Crystal & Space group & Case & Functional & Result & observed \\
\hline
hcp Cu & P63/mmc & - & DFT-PBEsol & density of states N(E) averaged over approximately E_F ± 0.2 eV 0.324 states/eV per atom; mean carrier speed at the Fermi energy 9.686 10⁵ m/s & - \\
rocksalt MgTe & - & started as P3121 & PET-MAD-S 1.6+D3(BJ) (machine-learned potential) & volume 25.7 Å^3/atom & MgTe (P63mc): volume 33.00 Å³/atom (diffraction) \\